Be3Zn3S5Se [P3m1], -2% biaxial strain in the (0001) plane by B1WC => calculated E_g 2.76 eV
MgRhAgGa [F-43m] by HSE12s => calculated E_g 0.00 eV
In2LaO6Sc [#148], +0.8% [11-20] uniaxial strain by HSE06 => calculated E_g 4.37 eV
Sn2S3Se [Ima2], -3% biaxial strain in the (001) plane by HISS => calculated E_g 1.54 eV
Bi2SeO6 [Ccce] by DD-RSH-CAM+SOC => calculated E_g 3.84 eV
CdSb-type AsZn, pressure: 16 GPa by revM11 => calculated E_g 5.08 eV; vs observed: AsZn (Pbca) at ambient pressure: band gap 0.9 eV (diffuse reflectance)
Br2Cs [#12] by r²SCAN => calculated E_g 2.22 eV
Hg2S4Se3Zn5 [#160] by HSE06 => calculated E_g 0.75 eV